Simulation summary

Formula & Symmetry & Functional & εs & experimental value \\
\hline
spinel In2ZnO4 & Fd-3m, #227 & r2SCANh & 10.1 & - \\
Cs2ZnTiS4 & Fddd & HSEsol & 7.3 & - \\
orthorhombic GaEr3S6 & Cmc21, #36 & DFT (r2SCAN) & 12.8 & - \\
CaAl2O4 & P21/m & r2SCANh & 9.6 & - \\
beta-TiBa2O4 & - & DFT (r2SCAN) & 14.6 & - \\
monoclinic Ti2Si2O7 & C2/m, #12 & r2SCAN, with HSE06's ε∞ & 9.2 & - \\
tetragonal Hg2GeSe4 & I-4, #82 & r2SCANh & 16.1 & - \\
monoclinic W2BaO6 & C2/m, #12 & r2SCANh & 13.2 & - \\
orthorhombic MgSiN2 & - & DFT-PBEsol & 8.8 & static permittivity 10 (powder) \\
hexagonal InLuO3 & P63cm, #185 & r2SCANh & 12.7 & - \\
tetragonal ZnNdSbO & P4/nmm, #129 & HSEsol & 21.9 & - \\
monoclinic VO5As & Cc, #9 & DFT (r2SCAN) & 13.4 & - \\